According to r²SCAN+D4, rhombohedral Ga5PAsSb3 (space group No. 160) (+1.5% uniaxial strain along [11-20]) has a mean atomic volume of 25.7 Å³ per atom.
According to r²SCAN, ZnAl2Se4 (space group P-42m) has a mean atomic volume of 23.9 Å³ per atom. Measurements on ZnAl2Se4 (I-4) find a volume of 23.58 Å³/atom (diffraction).
According to r²SCAN+D3(BJ)-ATM+SOC, trigonal RbKCsRhH6 (space group No. 156) has a mean atomic volume of 22.3 Å³ per atom.
According to LDA, trigonal Ti2NbAl9 (space group No. 164) has a mean atomic volume of 15.0 Å³ per atom.
At the PBEsol level, tetragonal BaSrTe2 (space group No. 123) (at 2 GPa) shows a mean atomic volume of 37.2 Å³ per atom.
According to PET-OMat-S (machine-learned potential), trigonal TiMoSi2C4 (space group No. 156) (at 16 GPa) has a mean atomic volume of 11.0 Å³ per atom.
According to AM05, antiperovskite Sr3NSb (space group No. 221) has a mean atomic volume of 27.4 Å³ per atom.
According to r²SCAN+D3(BJ)-ATM+SOC, B19 TiPt (space group No. 51) has a mean atomic volume of 15.3 Å³ per atom. When TiPt (Pm-3m) is measured, the volume is 16.26 Å³/atom (diffraction).
According to PBEsol, tetragonal Ag3BiS4 (space group No. 121) has a mean atomic volume of 24.0 Å³ per atom.
According to HISS, Mg4IrCu (space group I422) has a mean atomic volume of 18.1 Å³ per atom.
At the r²SCAN level, cubic BiYF6 (space group No. 225) shows a mean atomic volume of 21.9 Å³ per atom.
According to LAK, orthorhombic MgZnSSe (space group No. 25) (-1% biaxial strain in the (001) plane) has a mean atomic volume of 23.1 Å³ per atom.